Calculated properties

| crystal | symmetry | case | theory | volume [Å³ per atom] | lab value |
|---|---|---|---|---|---|
| TaSe₂ | P6₃/mmc | under an applied pressure of 2 GPa | LDA | 20.1 | TaSe2 (P63/mmc) at ambient pressure: volume = 21.58 Å³/atom (diffraction) |
| Ge₂SiC | R3m | under an applied pressure of 12 GPa | CHGNet 0.3.0 (machine-learned potential) | 14.1 | - |
| AuCu3-type LaPd₃ | - | - | r2SCAN+SOC | 18.5 | volume = 18.85 Å³/atom (diffraction) |
| AuBiH₄ | Cmmm | - | rev-vdW-DF2 | 13.0 | - |
| Ge11C | P3m1 | - | PBEsol | 21.0 | - |
| Ga₇PAs₆ | R3m | (0001) in-plane biaxial strain of -3.6% | GFN1-xTB (tight binding) | 22.6 | - |
| TiPtSi | F4̄3m | - | PBEsol | 16.7 | - |
| ScCu₂InS₄ | I4̄ | (100) in-plane biaxial strain of -0.75% | MACE-MPA-0 (machine-learned potential) | 21.6 | - |
| HfMoNi | Imma | -1% biaxial strain in the (001) plane | PBEsol | 15.4 | - |
| RbSn₂PCl₆ | P4/mmm | - | PET-OMat-S (machine-learned potential) | 32.0 | - |
| MoRu₃ | P6₃/mmc | (0001) in-plane biaxial strain of +3% | PBEsol | 14.3 | - |
| Ruddlesden-Popper Sr2HfO4 | I4/mmm | +1% uniaxial strain along [100] | PBE | 15.6 | - |